{"formula": "hafnium mononitride", "sg": "P6_3/mmc", "expt.": "HfN (Fm-3m): band gap = 0 eV (a metal, no gap)", "xc": "LDA", "calculated band-gap energy [eV]": 0.00}
{"formula": "(010)-oriented BaZn2As2 surface", "sg": "Pnma", "case": "6.3 Å thin film", "expt.": "bulk BaZn2As2 (tetragonal ThCr2Si2-type (beta), I4/mmm): band gap = 0.23 eV (ceramic, four-probe dc conductivity)", "xc": "revPBE+D3(BJ)", "calculated band-gap energy [eV]": 0.66}
{"formula": "(100)-oriented monoclinic GaAlO3 surface", "case": "17.7 Å thin film", "expt.": "GaAlO3 (alloy, R-3c): band gap = 6.45 eV (film, XPS energy-loss onset)", "xc": "PBE+D3(BJ)", "calculated band-gap energy [eV]": 3.02}
{"formula": "(110)-oriented Hf5CN4 surface", "sg": "I4/m", "case": "20.4 Å thin film", "xc": "r2SCAN", "calculated band-gap energy [eV]": 0.00}
{"formula": "ordered Hf0.5Ti0.5GeO4", "sg": "I-4m2", "xc": "HSEsol", "calculated band-gap energy [eV]": 4.37}
{"formula": "(010)-oriented CuIn2 surface", "sg": "C2/m", "case": "3.5 Å thin film", "xc": "RPBE", "calculated band-gap energy [eV]": 0.00}
{"formula": "(110)-oriented ordered PbS0.5Se0.5 surface", "sg": "P4/mmm", "case": "9.0 Å thin film", "expt.": "bulk PbS0.5Se0.5 (alloy, Fm-3m): band gap = 0.33 eV (300 K)", "xc": "LDA", "calculated band-gap energy [eV]": 0.59}
{"formula": "(11-20)-oriented K4HgP2 surface", "sg": "R-3m", "case": "5.6 Å thin film", "xc": "PBEsol", "calculated band-gap energy [eV]": 0.64}
{"formula": "(001)-oriented indium(I) iodide surface", "sg": "Cmcm", "case": "9.4 Å thin film", "xc": "BLYP", "calculated band-gap energy [eV]": 1.70}
{"formula": "GaAl2As3", "sg": "Imm2", "case": "(100) surface, 8.0 Å film", "xc": "HSE06", "calculated band-gap energy [eV]": 1.78}
{"formula": "Ge2BiSb3Se8", "sg": "Cm", "xc": "HSE06", "remark": "doubtful: the step to a band edge, which was taken from another method's bands, may not hold here", "calculated band-gap energy [eV]": 0.49}
{"formula": "umangite (Cu3Se2)", "case": "(100) facet, 6.2 Å thin film", "xc": "PBE", "calculated band-gap energy [eV]": 0.00}